| formula | space group | functional | V/N [Å^3/atom] | measured |
|---|---|---|---|---|
| Sr2PbO4-type dicadmium stannate | - | MACE-MPA-0 (machine-learned potential) | 13.2 | volume 12.51 Å³/atom (diffraction) |
| iron monosilicide | P63/mmc | DFT (PBE) | 11.5 | - |
| InGa5P3SbAs2 | Pm | PET-OMat-S (machine-learned potential) | 24.2 | - |
| rock salt sodium fluoride | - | r2SCAN+D4 | 12.1 | volume 12.44 Å³/atom (303 K, diffraction) |